tetragonal MoSi4W (P4/nmm, tetragonal), (001) biaxial strain, ε = -1% by TM -> volume 13 A^3/atom
orthorhombic MoTiV2 (Immm, orthorhombic), fixed TiV2Cr cell by MACE-MPA-0 (machine-learned potential) -> G_Hill 39.99 GPa, aggregate Young's modulus Y (VRH) 113.8 GPa, Poisson's ratio (Hill) 0.423, polycrystalline P-wave velocity 6.348 km s⁻¹, transverse acoustic velocity v_T in polycrystalline form 2.317 km s⁻¹, Θ_D (elastic) 327.4 K
cubic Laves phase Ir2La by CHGNet 0.3.0 (machine-learned potential) -> G_Hill 24.26 GPa, aggregate Young's modulus Y (VRH) 69.39 GPa, elastic modulus C11 196.8 GPa, elastic modulus C12 149.7 GPa, elastic modulus C44 24.73 GPa, Poisson's ratio (Hill) 0.430
Ge7S2SeTe4 (R3m) by SevenNet-l3i5 (machine-learned potential) -> volume 26 A^3/atom
monoclinic Au2S3SiTeZn (Cm, monoclinic), fixed Au2CdSiS3Te cell by DFT-PBEsol (remark: doubtful: the gap is so narrow that the bands may be inverted) -> electron effective mass m* 0.33 m_e
orthorhombic C5H3I2N (Fmm2, orthorhombic) by HSE06+D3 -> theoretical minimum direct energy gap 4.531 eV, directionally averaged hole effective mass (harmonic mean) 1.103 m_e
trigonal AsGa6N2P3 (P3m1, trigonal) by DFT-PBEsol -> elastic modulus C33 212.4 GPa, elastic modulus C44 44.25 GPa, Poisson's ratio (Hill) 0.280, Vickers hardness H_V from an empirical formula 7.394 GPa, polycrystalline P-wave velocity 5.737 km s⁻¹, transverse acoustic velocity v_T in polycrystalline form 3.172 km s⁻¹
rhombohedral AsGa3N2 (R32, rhombohedral) by DFT (r2SCAN) -> electron effective mass m* 0.23 m_e
rhombohedral AgSe8W6 (R-3, rhombohedral) by DFT (r2SCAN) -> B_0 53 GPa
cubic CoCuIrW (F-43m, cubic), at p = 4 GPa by DFT-PBEsol -> volume 13 A^3/atom
tetragonal neptunium (Np) (P4/nmm, tetragonal), (001) biaxial strain, ε = +1% by hybrid DFT (HSE06) -> DOS within ~0.2 eV of E_F 1.101 states/eV per atom, Fermi velocity averaged over the Fermi surface 3.157 10⁵ m/s, ΔE vs. the undeformed cell 7.751 meV per atom, average in-plane stress (tensile positive) 6.747 GPa
W3Ti2Si2C7 (R3m), +2% uniaxial strain along [0001], other dimensions held by PET-OMat-S (machine-learned potential) -> ΔE vs. the undeformed cell 5.387 meV per atom, uniaxial stress (tension positive) 6.998 GPa
monoclinic AgGaSe4Zn2 (Pm, monoclinic) by DFT-PBEsol -> cell parameter a 6.687 Å, lattice constant b 3.991 Å, lattice constant c 7.056 Å, density ρ 5.505 g/cm3, mean nearest-neighbor separation 2.428 Å, β (conventional cell) 90.09 deg
V6NiSi (Pm-3) by DFT-PBEsol -> volume 12 A^3/atom
C9H7N5 (P-1) by DD-r²SCANH -> theoretical minimum direct energy gap 6.454 eV
orthorhombic AlIr6Ti5 (Immm, orthorhombic) by hybrid DFT (HSE06) -> enthalpy of formation -1.1 eV per atom
tetragonal Au8In (I4/mmm, tetragonal), fixed Pd8In cell by DFT-PBEsol (remark: doubtful) -> DOS within ~0.2 eV of E_F 0.295 states/eV per atom
Mg2SnSiAs4 (I-4), -2% biaxial strain in the (100) plane by DFT (r2SCAN) -> absorption edge at α = 10 μm⁻¹ 2.230 eV, 589 nm reflectivity 35.16 %, refractive index n (λ = 589 nm) 3.895, k at 589 nm 0.260, refractive index n (λ = 193 nm) 1.535, k at 193 nm 2.356
dimorphite (As4S3) (Pnma), at 0.5 GPa by rev-vdW-DF2 -> volume 25 A^3/atom; vs experimental value: As4S3 (Pnma) at ambient pressure: volume = 26.08 Å³/atom (diffraction)
orthorhombic Nb3W3Zr2 (Immm, orthorhombic) by BEEF-vdW -> DOS within ~0.2 eV of E_F 1.075 states/eV per atom
cubic LiNbRuSi (F-43m, cubic) by DFT (r2SCAN) -> B_0 190 GPa
chalcopyrite cadmium tin arsenide (I-42d, tetragonal), (110) biaxial strain, ε = +1.5% by mTASK -> absorption edge at α = 10 μm⁻¹ 1.764 eV, 589 nm reflectivity 36.59 %, refractive index n (λ = 589 nm) 3.768, k at 589 nm 1.017, refractive index n (λ = 193 nm) 1.653, k at 193 nm 2.229; vs experimental value: unstrained CdSnAs2 (I-42d): refractive index = 3.7 (experimental value quoted from a compilation)
AgCS3 (R-3c) by DFT (r2SCAN) -> density ρ 3.755 g/cm3, mean nearest-neighbor separation 1.885 Å, cell parameter a 5.868 Å, lattice constant c 19.22 Å, average first-shell bond length around the S site 1.696 Å
monoclinic Al3Ga2P5 (Cm, monoclinic), +1.5% [100] uniaxial strain by DFT (r2SCAN) -> volume 21 A^3/atom
Co4Ga3Sn (P4/mmm) by PBEsol+DMFT -> largest paramagnetic-state d-shell local moment at long times 0.232 μ_B, max. instantaneous d moment 1.373 μ_B, m*/m_band 1.485
rhombohedral Sc2SeTe2 (R-3m, rhombohedral), (0001) biaxial strain, ε = +1.6% by r²SCAN+rVV10 -> out-of-plane strain ε_⊥ for the (0001) orientation -0.879 %
Sb4O2S2TeSe (P-1), P-1 order with 100% unlike pairs by r²SCAN-L (remark: doubtful: it includes the strain energy of another functional's geometry) -> total-energy difference E − E(ordered Cm) 1.493 meV per atom
monoclinic AsIn3NSb (Cm, monoclinic), Cm atomic arrangement with 33% mixed pairs by hybrid DFT (HSE06) -> DOS within ~0.4 eV of E_F 0.137 states/eV per atom
trigonal As2Ge2Te5 (P-3m1, trigonal), +1% [0001] uniaxial strain by B3LYP -> theoretical bandgap 1.1 eV
Cd2CuC10N4O8H14Cl4 (P-1) by hybrid DFT (HSE06) -> G_Hill 6.89 GPa, aggregate Young's modulus Y (VRH) 17.82 GPa, largest single-site spin moment (m_max) 0.766 μ_B, Poisson's ratio (Hill) 0.293, polycrystalline P-wave velocity 3.267 km s⁻¹, transverse acoustic velocity v_T in polycrystalline form 1.766 km s⁻¹
orthorhombic AgCuIr4 (Amm2, orthorhombic), +1.2% [010] uniaxial strain by DFT (r2SCAN) -> cell parameter a 4.472 Å, lattice constant b 8.142 Å, lattice constant c 4.740 Å, density ρ 18.09 g/cm3, mean nearest-neighbor separation 2.637 Å, shortest Ag–neighbor distance in the first coordination shell 2.687 Å
rhombohedral N3P5Pb4 (R3, rhombohedral) by PET-OMat-S (machine-learned potential) -> G_Hill 5.83 GPa, aggregate Young's modulus Y (VRH) 16.20 GPa, elastic modulus C11 26.93 GPa, elastic modulus C12 21.25 GPa, elastic modulus C13 19.78 GPa, elastic modulus C33 48.36 GPa